Simulation summary

HSE06+D3 predicts that TeAsI (Cm) (Pm order with 50% unlike pairs) has a V/N of 31.7 Å³ per atom.
MACE-MPA-0 (machine-learned potential) predicts that 6H-zinc sulfide has a V/N of 20.2 Å³ per atom. Experiment gives ZnS (16-layer polytype, P63mc) a volume of 19.78 Å³/atom (diffraction).
HSE06 gives NbNiSi3 (Cmmm, #65) (-0.8% uniaxial strain along [001]) a V/N of 14.0 Å³ per atom.
PBEsol predicts that Cu3AsS4 (P-43m, #215) (+1% biaxial strain in the (111) plane) has a V/N of 18.1 Å³ per atom. In experiments on unstrained Cu3AsS4 (Pmn21), the volume is 18.27 Å³/atom (diffraction).
PET-MAD-S 1.6 (machine-learned potential) predicts that SrAg2GeS3Se (P21, #4) has a V/N of 23.4 Å³ per atom.
PET-OMat-S (machine-learned potential) gives LaY2In3Se6 (C2/m) (C2/m order with 67% unlike pairs) a V/N of 30.0 Å³ per atom.
PET-OMAD-S (machine-learned potential) predicts that LaY2ScP4 (Imma, #74) has a V/N of 22.4 Å³ per atom.
r2SCAN gives YCuZnGa2 (I4mm, #107) a V/N of 17.4 Å³ per atom.